Computed values

ScPb2NbO6 (Amm2), -4.5% biaxial strain in the (100) plane, other dimensions held
functional: DFT-PBEsol
remark: doubtful
electron effective mass: 1.03 electron masses

MnCl3, sheet
functional: DFT-PBE
mean distance to the nearest neighbour: 2.388 Å
height between the outermost atoms: 2.720 Å
lattice constant a: 6.203 Å
mean distance from the Mn site to its 6 nearest neighbours: 2.388 Å

SnGe (F-43m), +1% uniaxial strain along [111]
functional: RPBE
density of states within about 0.2 eV of the Fermi level: 0.049 states/eV per atom

tetragonal InNaTe₂ (I4/mcm, #140), under 2 GPa pressure
functional: PBEsol+D3(BJ)
electron effective mass: 0.21 electron masses

WMoS2Se2 (P-6m2), +2% uniaxial strain along [1-100]
functional: HSE06@PBE
calculated band gap: 1.24 eV
observed: WMoS2Se2 (alloy, P63/mmc): optical gap = 1.74 eV (nanostructure, UV-Vis absorbance)

orthorhombic Bi₂Te (Cmce, #64), under 6 GPa pressure
functional: r2SCAN+rVV10
remark: doubtful: the average over energy may be far from the value at the Fermi level itself, and can even change the other way
density of states within about 0.4 eV of the Fermi level: 0.429 states/eV per atom

CsCl-type AgMg, under 4 GPa pressure
functional: DFT-PBEsol
density of states within about 0.2 eV of the Fermi level: 0.265 states/eV per atom
mean Fermi velocity: 13.38 10⁵ m/s
melting point: 1329 K
observed: AgMg (Pm-3m) at ambient pressure: melting point = 820 °C

NiCoBr₄, 2D form, strained +2.25% along both in-plane axes
functional: DFT-HSE06
ionization energy: 7.58 eV